How well do first-principles methods describe Ni13Ga9 (C2/m)?

Volume
- calculated, r2SCAN: 11.95 Å³/atom
- expt.: 12.32 Å³/atom (diffraction)